Simulation summary

PET-OMat-S (machine-learned potential) run on Ca3Ir2B (C2/c, monoclinic) finished: V/N = 22.3 Å³/atom
HSE06+D3 run on Sc4TeSe3Cl4 (Fmm2) finished: V/N = 26.3 Å³/atom
rev-vdW-DF2 run on GaBiSe2Te (P3m1) finished: V/N = 27.2 Å³/atom
PET-OMAD-S (machine-learned potential) run on Ga2SiSe (I-42d, tetragonal) finished: V/N = 22.9 Å³/atom
MACE-MPA-0 (machine-learned potential) run on Ba2OHI (C2/m, monoclinic) finished: V/N = 29.8 Å³/atom
HSE06 run on Cs2PdTeSe (Pmc21, orthorhombic) finished: V/N = 35.8 Å³/atom
PET-OMat-S (machine-learned potential) run on TiPd (P21/m) finished: V/N = 15.7 Å³/atom [measured: TiPd (Pm-3m): volume = 16.08 Å³/atom (diffraction)]
r²SCAN run on ordered In0.4Al0.6N (C2, monoclinic) finished: V/N = 12.2 Å³/atom
r²SCAN run on FrCdP (P4/nmm) finished: V/N = 31.7 Å³/atom
GGA-PBEsol run on Fe2AgS3 (P21/c, monoclinic) (remark: doubtful) finished: V/N = 16.9 Å³/atom [measured: Fe2AgS3 (Cmce): volume = 20.36 Å³/atom (diffraction)]
r²SCAN run on zircon-type LuCrO4 finished: V/N = 12.6 Å³/atom [measured: volume = 12.76 Å³/atom (diffraction)]
vdW-DF3-opt2 run on Ti2Rh2AsP (P-4m2, tetragonal) finished: V/N = 16.2 Å³/atom